Computed values

formula & symmetry & system & theory & remark & result & expt. \\
\hline
Sr$_{2}$LuAsO$_{6}$ & C2/m, #12 & - & WC & - & effective mass of electrons 0.38 m_0 & - \\
Ac$_{2}$SiCl$_{2}$ & P$\bar{3}$m1, #164 & - & SevenNet-0+D3(BJ) (machine-learned potential) & - & lowest q = 0 optical phonon frequency ν$_{opt}$ (minus sign if imaginary) 50.60 1/cm & - \\
C8H6I2N2 & Pca21 & - & rVV10 & - & orientationally averaged effective hole mass (harmonic average) 1.931 m_0; Hill-averaged shear modulus G$_{H}$ 4.35 GPa; VRH-averaged elastic modulus E 11.58 GPa; ν (Hill average) 0.331 & - \\
Sb2MoO6 & Aea2 & - & DFT-PBEsol & - & formation energy per atom -1.7 eV/atom & - \\
La$_{2}$Sc$_{3}$GaN$_{6}$ & Pm, #6 & - & DFT-r2SCAN & - & orientationally averaged effective hole mass (harmonic average) 0.728 m_0 & - \\
3R-Lu$_{2}$CCl$_{2}$ & - & -2% uniaxial deformation along [1$\bar{1}$00] & rev-vdW-DF2 & doubtful & effective mass of electrons 0.42 m_0 & - \\
scheelite HfGeO$_{4}$ & - & - & DFT-r2SCAN & - & lattice parameter a 4.847 Å; c lattice constant 10.48 Å; density ρ 8.503 g/cm^3; ⟨d$_{NN}$⟩ 1.833 Å; min. Ge–1NN distance 1.775 Å; maximum distance from Ge to its first-shell neighbors 1.775 Å & a = 4.849 Å (scheelite, X-ray diffraction) \\
SrNi3O4 & Pm-3n & on the lattice of CaNi3O4 & DFT-HSE06 & - & net spin moment 0.0 Bohr magnetons per atom & - \\
MgSc3O & Pm-3m & - & SevenNet-0 (machine-learned potential) & - & bulk modulus B$_{0}$ 144 GPa & - \\
Y6WO12 & R-3 & -1% uniaxial strain along [0001] & MACE-MPA-0 (machine-learned potential) & - & strain energy E$_{s}$ 0.886 meV/atom; stress along the uniaxial loading direction (positive for tension) -2.046 GPa & - \\
PbTiO$_{3}$ & R$\bar{3}$c, #167 & - & SevenNet-l3i5 (machine-learned potential) & - & formation energy per atom -2.3 eV/atom & PbTiO3 (P4mm): formation enthalpy -1191 kJ/mol (single crystal, 298 K, Knudsen effusion mass spectrometry with DSC heat capacities) \\
MgHgMn$_{2}$Te$_{4}$ & R3m, #160 & - & DFT-r2SCAN & not the ground state & formation energy per atom -0.6 eV/atom & - \\